We ran SevenNet-0+D3(BJ) (machine-learned potential) on C7H7NO3S (P-1) (remark: doubtful: it relaxed to a cell whose proportions differ from the given one's by over 8%) and found that its atomic volume is 10.0 Å^3/atom. In experiments on it, the volume is 10.10 Å³/atom (120 K, diffraction).

We ran hybrid DFT (HSE06) on B1 LaP and found that its atomic volume is 27.6 Å^3/atom. When it is measured, the volume is 27.34 Å³/atom (diffraction).

We ran SevenNet-l3i5 (machine-learned potential) on Pb3Hg3S2Se4 (Cm) (remark: without LO-TO splitting) and found that its top zone-centre optical mode is 225 1/cm.

We ran DFT-PBEsol on Ga2BPAs2 (Imm2) (+3% (001) biaxial strain, out-of-plane dimension fixed) (remark: doubtful: the gap is so narrow that the bands may be inverted) and found that its electron band mass is 0.29 m₀.